First-principles data

When Li2NbO6Ta (space group No. 146) ((11-20)-plane biaxial strain: +1%) is calculated with HSE06@PBE, the calculated band gap is 5.38 eV. When Ge7Si4Sn3 (space group No. 160) ((0001)-plane biaxial strain: +1%) is calculated with HSE06, the calculated band gap is 0.00 eV. When As2Cl2NbY (space group No. 187) is calculated with PBE+D3(BJ), the calculated band gap is 0.00 eV. We ran HSE03 on lisitsynite (BKO6Si2) (at a pressure of 4.5 GPa) and found that its calculated band gap is 7.42 eV. When O5S2Ti2Y2 (I4/mmm) at ambient pressure is measured, the band gap is 1.9 eV. We ran HSEsol on O5S2Ti2Y2 (space group No. 139) (at a pressure of 12 GPa) and found that its calculated band gap is 1.76 eV. In experiments on unstrained SnS2 (4-layer polytype, P63mc), the band gap is 2.22 eV (optical absorption). We ran HSE06 on 4H-SnS2 (space group P63mc) (-0.8% biaxial strain in the (0001) plane) (remark: doubtful: the step to a band edge, which was taken from another method's bands, may not hold here) and found that its calculated band gap is 1.97 eV. When a 2D sheet of MoS2Se2W is calculated with HSE06, the calculated band gap is 1.98 eV. When CNTiW (space group No. 160) is calculated with PBE, the calculated band gap is 0.00 eV. When FeH6Sr2 (space group No. 225) is calculated with PBEsol, the calculated band gap is 1.17 eV. When AlGa2N3 (alloy, P63mc) is measured, the band gap is 4.09 eV (film, photoluminescence peak). When AlGa2N3 (space group No. 36) ([010] axis strained uniaxially by +2.4%) is calculated with HSE06@PBE, the calculated band gap is 3.86 eV. When scheelite-type AgO4Tc (uniaxial ε_[001] = +3%, ε⊥ = 0) is calculated with HSE06, the calculated band gap is 2.84 eV. We ran HSE06@PBE on ordered GaTe0.25Se0.75 (space group No. 156) ([0001] axis strained uniaxially by +0.5%) and found that its calculated band gap is 1.14 eV. Experiment gives unstrained GeS (orthorhombic) a band gap of 1.6 eV (indirect). We ran PBEsol on GeS (space group No. 225) (using the GeSe cell parameters) (remark: doubtful: the gap is so narrow that the bands may be crossed or inverted) and found that its calculated band gap is 0.03 eV. We ran PBE on InNbO4 (space group No. 13) and found that its calculated band gap is 3.13 eV. When HgSeTeZn (space group No. 160) ((10-10)-plane biaxial strain: -3%) is calculated with HSE06, the calculated band gap is 0.52 eV. We ran rSCAN on Al5Ti3 (space group No. 47) and found that its calculated band gap is 0.00 eV. We ran PBE on HfIr2NbO8 (space group No. 12) ([001] axis strained uniaxially by +1%) and found that its calculated band gap is 0.00 eV. Experimentally, S2Zr (P-3m1) has a band gap of 1.68 eV (1T octahedral layered). We ran LDA on S2Zr (space group No. 164) and found that its calculated band gap is 0.54 eV. When SrCdS2O8 (space group Amm2) (on the lattice of CaCdS2O8) is calculated with PBE0@PBE, the calculated band gap is 6.29 eV. We ran rev-vdW-DF2 on BN2Sc (space group No. 189) (using the AlBN2 cell parameters) (remark: doubtful: the gap is so narrow that the bands may be crossed or inverted) and found that its calculated band gap is 0.14 eV. We ran WC on Nb2ReWZr2 (space group No. 12) and found that its calculated band gap is 0.00 eV. In experiments on Cs2TeI6 (Fm-3m), the band gap is 1.5 eV (indirect). When Cs2TeI6 (space group Fm-3m) is calculated with revPBE, the calculated band gap is 1.49 eV. When Mg2O8SiSn2 (space group No. 12) (using the Mg2Sn2GeO8 cell parameters) is calculated with PBE, the calculated band gap is 2.14 eV. We ran PBE0@PBE on LuO4Ta (space group No. 115) and found that its calculated band gap is 5.22 eV.